Simulation summary

- defect chalcopyrite HgGa2Se4 in I-4: HSE06@PBE computed width of the largest electronic gap close to EF 1.759 eV, computed HOMO-LUMO energy gap ΔEHL 1.759 eV [expt.: band gap 1.95 eV]
- MgAl in R-3m, (10-10) surface, 5.3 Å film: GGA-PBEsol density of states N(E) averaged over approximately EF ± 0.2 eV 0.447 states/eV per atom